Calculated properties

Formula & Space group & Case & Theory & Remark & Result & experiment \\
\hline
NbCrPt6 & P4/mmm, no. 123 & Mo dopant on a Cr site (Mo(Cr)), site fraction 1/4 & WC & doubtful: it includes the strain energy of another functional's geometry & substitution energy 0.6 eV & - \\
RbMgSbBr6 & P312, no. 149 & Te dopant on a Br site (Te(Br)), 16.7% Te-doped & GGA-PBEsol & doubtful: the k-mesh, or the interpolation on it, may be too coarse & net spin moment of the cell 0.500 μB; largest spin moment on one atom 0.220 μB & - \\
Mg4IrRhSn2 & P-6m2, no. 187 & - & r²SCAN & - & lattice constant a 4.538 Å; lattice constant c 8.597 Å & - \\
ReO3 & P6/mmm & (10-10) surface, 12.3 Å film & HSE12s+SOC & - & calculated band gap 0.0 eV & bulk ReO3 (phase not stated): band gap = 0 eV (metallic, no gap) \\
BaZnGa & Pnma, no. 62 & - & r²SCAN & - & formation energy -0.4 eV per atom & - \\
Ca3Ir2Ge4 & C2/m, no. 12 & - & vdW-DF2 & - & density of states within about 0.4 eV of the Fermi level 0.434 states/eV per atom & - \\
Fr3Bi & Fm-3m & Te substituting for Bi, 1 in 8 & r²SCAN & - & lattice constant a 9.648 Å; mean distance from the doped site to its 8 nearest neighbours 4.117 Å; change in volume per atom 1.677 % & - \\
ZrCd3 & Pm-3m, no. 221 & neutral C in an interstitial position (C(i)), simulation box of 32 atoms & r²SCAN+D3(BJ)-ATM & - & density of states within about 0.4 eV of the Fermi level 0.605 states/eV per atom & - \\
Mg2NiO3 & P-3m1, no. 164 & (11-20) surface, d_slab = 8.9 Å & MS-PBEl & - & largest spin moment on one atom 1.647 μB & - \\
Ca2Pd2Ge & C2/c, no. 15 & (0 1 0) surface, d_slab = 11.2 Å & r²SCAN & - & mean distance to the nearest neighbour 2.693 Å; distance between the film's outermost nuclei 9.963 Å; shortest distance between two atoms 2.467 Å & - \\
Pb3Sn2SeTe4 & I4/mmm, no. 139 & (1 1 0) surface, d_slab = 6.3 Å & HSE & - & surface energy 0.1 J/m² & - \\
Pd7Cu4In & P-1, no. 2 & (0 0 1) surface, d_slab = 19.8 Å & HSE & doubtful: it includes the strain energy of another functional's geometry & surface energy 1.3 J/m² & - \\
AgInSn & R3m & - & GGA-PBEsol & without LO-TO splitting & highest zone-center phonon frequency 126 cm⁻¹ & - \\
Pd3AgZn & C2/m & Li substituting for Ag, 1 in 6 & r²SCAN & - & lattice constant a 14.76 Å; lattice constant b 2.865 Å; lattice constant c 7.269 Å; mean distance from the doped site to its 12 nearest neighbours 2.811 Å; change in volume per atom -0.764 % & - \\
MgPbSn2Te4 & P2/m, no. 10 & - & HSE12 & - & calculated widest gap near the Fermi level 0.435 eV; calculated gap between filled and empty levels 0.435 eV & - \\
PtPdSi2 & P2_1/m, no. 11 & (0 1 0) surface, d_slab = 3.6 Å & GGA-PBEsol & - & density of states within about 0.2 eV of the Fermi level 0.635 states/eV per atom & - \\
In2NbVO8 & I-4, no. 82 & - & PBEsol+U & - & hole mass (harmonic mean over directions) 1.969 m_e & - \\
LiYS2 & I4_1/amd, no. 141 & (1 0 0) surface, d_slab = 10.8 Å & HISS & - & calculated band gap 3.5 eV & - \\
TaMoRuCoRh4 & Amm2, no. 38 & - & HISS+SOC & - & calculated band gap 0.0 eV & - \\
Hf2RhZn & P4/mmm & (110) surface, 11.6 Å film & r²SCAN & - & work function 4.2 eV & - \\
V2RhPt5 & Pbam, no. 55 & - & r²SCAN & doubtful & lattice constant a 5.496 Å; lattice constant b 11.00 Å; lattice constant c 3.857 Å & - \\
Bi2Te2S & P-1, no. 2 & neutral Te antisite on the Bi site (Te(Bi)) (6-fold site), simulation box of 30 atoms & r²SCAN0 & - & calculated widest gap near the Fermi level 0.580 eV; calculated gap between filled and empty levels 0.000 eV & undoped Bi2Te2S (R-3m): band gap = 0.22 eV (polycrystal, from the Seebeck coefficient against temperature) \\
B2 RhAl & - & substitutional bismuth on the aluminum site, 1-in-16 replacement & optB88-vdW & doubtful: it includes the strain energy of another functional's geometry & substitution energy 4.9 eV & - \\
NiCu2Al & R3m, no. 160 & - & HSE & - & density of states within about 0.2 eV of the Fermi level 0.258 states/eV per atom; mean Fermi velocity 8.642 10⁵ m/s & - \\
Ca2Bi2O7 & Imma, no. 74 & As dopant on a Bi site (As(Bi)) (site 1 of 2), site fraction 1/8 & GGA-PBEsol & - & substitution energy -1.3 eV & - \\
C15 NbCo2 & Fd-3m & Cd substituting for Nb, 1 in 8 & HSEsol & - & density of states within about 0.4 eV of the Fermi level 0.488 states/eV per atom; spin polarisation near the Fermi level -4.04 %; net spin moment of the cell 35.85 μB; largest spin moment on one atom 2.202 μB & - \\
B2 ruthenium monosilicide & - & Pb dopant on a Si site (Pb(Si)), site fraction 1/16 & r²SCAN & - & lattice constant a 2.944 Å; mean distance from the doped site to its 8 nearest neighbours 2.660 Å; change in volume per atom 3.183 % & - \\
MgZn4Se4Te & Imm2, no. 44 & (0 1 0) surface, d_slab = 8.2 Å & LDA & - & ionization potential 5.6 eV & - \\
La2Rh3Zn & P6_3/mmc, no. 194 & - & GGA-PBEsol & - & density of states within about 0.4 eV of the Fermi level 0.625 states/eV per atom; elastic constant C11 189.8 GPa; elastic constant C12 83.43 GPa; elastic constant C13 99.72 GPa; elastic constant C33 207.0 GPa; elastic constant C44 -0.39 GPa & - \\
PrCuSb2 & P4/nmm, no. 129 & - & LDA (VWN) & - & density of states within about 0.2 eV of the Fermi level 3.295 states/eV per atom; spin polarisation near the Fermi level 88.97 %; largest spin moment on one atom 1.976 μB & - \\
Y6AsSb5 & C2/m, no. 12 & - & r²SCAN & - & mean distance from Sb to its 6 nearest neighbours 3.094 Å & - \\
Ni8In3AuZn4 & Immm & - & r²SCAN & - & density 9.945 g/cm³; mean distance to the nearest neighbour 2.597 Å; lattice constant a 5.584 Å; lattice constant b 6.828 Å; lattice constant c 11.15 Å; mean distance from Au to its 12 nearest neighbours 2.664 Å & - \\